## Pt₂IrCr (space group P4mm)
r2SCAN results
volume per atom: 14.4 Å3/atom

## MnTl₂Cl₆ (space group Fm3̄m)
r2SCAN+U+rVV10 results
volume per atom: 24.8 Å3/atom

## strontium orthosilicate (space group P2₁/m)
r2SCAN results
volume per atom: 14.3 Å3/atom

## YMg2Ru (space group Cmcm)
r2SCAN results
volume per atom: 21.3 Å3/atom

## C15H12O2S (space group P-1)
r2SCAN+rVV10 results
volume per atom: 9.7 Å3/atom

## AuBiGd₂O₆ (space group P1̄)
r2SCAN results
volume per atom: 14.4 Å3/atom

## Cu5Al6 (space group Immm)
r2SCAN results
volume per atom: 13.6 Å3/atom

## AlCe₃C (space group Pm3̄m)
r2SCAN results
volume per atom: 24.8 Å3/atom

## C₂₂H₂₂CoN₈O₆S₂ (space group P1̄)
r2SCAN+rVV10 results
volume per atom: 10.2 Å3/atom

## Fe₄ErGe₂ (space group Pnnm)
r2SCAN results
volume per atom: 14.8 Å3/atom

## AuAg₃Sc₂ (space group P4mm)
r2SCAN results
volume per atom: 18.5 Å3/atom

## RhFe₂O (space group P3m1)
r2SCAN results
volume per atom: 12.2 Å3/atom

## MnPd3Te8 (space group C2/m)
r2SCAN+rVV10 results
volume per atom: 24.9 Å3/atom

## barium titanate (space group C2/c)
r2SCAN results
volume per atom: 15.8 Å3/atom
experiment: BaTiO3 (R3m): volume = 12.83 Å³/atom (diffraction)

## Al₃NiMn₂ (space group P4/mmm)
r2SCAN results
volume per atom: 13.1 Å3/atom

## EuCm₃V₄O₁₆ (space group C222)
r2SCAN results
volume per atom: 14.2 Å3/atom

## Ga₂Pt₂NiFeTi₂ (space group P4̄m2)
r2SCAN results
volume per atom: 14.0 Å3/atom

## Al₅V₄Ti (space group P4/mmm)
r2SCAN results
volume per atom: 14.8 Å3/atom

## AgBaSb (space group P6₃/mmc)
r2SCAN+rVV10 results
volume per atom: 31.2 Å3/atom
experiment: volume = 30.99 Å³/atom (diffraction)

## SbAs₂Se₆ (space group C2/c)
r2SCAN+rVV10 results
volume per atom: 25.3 Å3/atom

## Sc₄NSe₃ (space group Cmmm)
r2SCAN results
volume per atom: 18.1 Å3/atom

## SnAuZr₄C₂ (space group P6̄m2)
r2SCAN results
volume per atom: 17.6 Å3/atom

## NbSrBa₂O₆ (space group P2₁/c)
r2SCAN results
volume per atom: 16.4 Å3/atom

## C₅H₆N₄ (space group P1̄)
r2SCAN+rVV10 results
volume per atom: 8.9 Å3/atom
experiment: volume = 9.72 Å³/atom (295 K, diffraction)